C8H9NO3 (P-1): theory against experiment

Volume: calculated: r²SCAN+rVV10 8.54 Å³/atom | expt.: 9.13 Å³/atom (150 K, diffraction)